SnHf3S8 (space group P2)
functional: SOGGA11
average electron effective mass: 0.70 m₀

ZnIrBa2O6 (space group Fm-3m), at 12 GPa
functional: r2SCAN
remark: not the ground state; without LO-TO splitting
highest Γ-point phonon frequency: 798 cm^-1

SiC (space group Imm2)
functional: HSE06
calculated Eg: 1.41 eV
lab value: SiC (phase not stated): band gap = 2.86 eV (298 K, one of two polymorphs)

MoN (space group P6_3/mmc), (10-10) biaxial strain, ε = +2.4%
functional: LAK
DOS near EF (about ±0.2 eV): 0.364 states/eV per atom

AlGa4As3N2 (space group C2)
functional: r2SCAN+D4
hole conductivity effective mass (directional harmonic mean): 0.881 m₀

BiCsS2 (space group R3m)
functional: HLE16
mean clamped-ion dielectric constant: 5.953
polarization-averaged long-wavelength refractive index: 2.440

Cs2Cd2SSe2 (space group C2/m)
functional: PBEsol
low-frequency dielectric constant: 11.8

AlIrMo3Nb3 (space group R3)
functional: MACE-MPA-0 (machine-learned potential)
elastic constant C44: 95.96 GPa
Poisson's ratio (Voigt–Reuss–Hill average): 0.323
speed of sound (longitudinal, polycrystalline): 5.324 km/s
S-wave velocity of the polycrystalline material: 2.724 km/s
Debye temperature derived from elastic moduli: 357.8 K

CuRb3I2 (space group Immm)
functional: HSE06
first-shell Rb bond distance (max.): 3.720 angstrom

LaTaO4 (space group Cmc21), -2.4% biaxial strain in the (010) plane
functional: RS-DDH+SOC
calculated Eg: 5.52 eV

Pd8CuCo (space group Cmmm), at 3 GPa
functional: r2SCAN
average volume per atom: 14.1 Å³/atom

LiZrRhPb (space group F-43m)
functional: BEEF-vdW
remark: doubtful
hole conductivity effective mass (directional harmonic mean): 0.974 m₀

KAgZn3O4 (space group Cm)
functional: HSE06
shortest center-to-vertex distance in the Ag coordination polyhedron: 2.197 angstrom
first-shell Ag bond distance (max.): 2.338 angstrom

ZrNb4 (space group C2/m), on the lattice of TiNb4
functional: r2SCAN
mean nearest-neighbour distance: 2.807 angstrom
avg. NN distance at the Zr site (14 neighbors): 3.052 angstrom

ordered Mg0.5Cd0.5S (space group P3m1), -1% axial strain in the [1-100] direction
functional: PBEsol
lowest zone-centre optic mode frequency (negative when imaginary): 59.45 cm^-1

TiSi2-type Al2Ru
functional: PBEsol
bulk modulus B0: 180 GPa

CdZn3Mg2Se2Te4 (space group C2)
functional: PET-OMat-S (machine-learned potential)
average volume per atom: 29.9 Å³/atom

Ba3Sr3S2Se4 (space group C2)
functional: PET-OMAD-S (machine-learned potential)
bulk modulus B0: 43 GPa

Ca2BaSeO6 (space group R-3), (0001) biaxial strain, ε = -2%
functional: PET-OMat-S (machine-learned potential)
strain energy: 8.782 meV/atom
average in-plane normal stress (+ tensile, − compressive): -5.043 GPa

ordered Zn0.5Hg0.5S0.25Se0.25Te0.5 (space group Fmm2)
functional: Stillinger-Weber (force field)
bulk modulus B0: 62 GPa

Co2YMg2 (space group I4/mmm)
functional: PBEsol
remark: without LO-TO splitting
highest Γ-point phonon frequency: 347 cm^-1

anti-ReO3 Cu3N, (001) biaxial strain, ε = +0.75%
functional: PBEsol+U
average volume per atom: 13.3 Å³/atom
lab value: unstrained Cu3N (Pm-3m): volume = 13.87 Å³/atom (diffraction)

ordered Cs0.5Rb0.5ScO2 (space group P-6m2)
functional: RPA@r2SCAN
formation energy per atom: -2.92 eV atom⁻¹

PbCdSSe (space group P-6m2)
functional: PBEsol
remark: without LO-TO splitting
highest Γ-point phonon frequency: 230 cm^-1

Al4CuPtRh2 (space group R-3m)
functional: optB88-vdW
calculated Eg: 0.00 eV

ordered Ba0.25Sr0.75LiSb (space group C2/m)
functional: HSE06
calculated lowest direct bandgap: 1.543 eV
hole conductivity effective mass (directional harmonic mean): 0.226 m₀

SiO2 (space group P6_322), +2.4% axial strain in the [0001] direction
functional: PBEsol
lowest zone-centre optic mode frequency (negative when imaginary): 38.76 cm^-1

WNi2Au (space group P4/mmm)
functional: r2SCAN-L
remark: doubtful: it includes the strain energy of another functional's geometry
formation energy per atom: 0.06 eV atom⁻¹

SnSe (space group Fmm2), at 3 GPa
functional: r2SCAN+rVV10
average volume per atom: 26.2 Å³/atom
lab value: SnSe (Fm-3m) at ambient pressure: volume = 27.27 Å³/atom (diffraction)

stannite-type InMn2CuSe4
functional: r2SCAN+rVV10
calculated lowest direct bandgap: 1.205 eV

ordered In0.5Ga0.5S (space group Pmn2_1), -1.6% axial strain in the [010] direction
functional: PBEsol
remark: doubtful: it relaxed to a cell whose proportions differ from the given one's by over 8%
strain energy: 1.793 meV/atom
uniaxial stress (+ tensile, − compressive): -1.691 GPa

Pd5Zr (space group Cmmm)
functional: r2SCAN
formation energy per atom: -0.63 eV atom⁻¹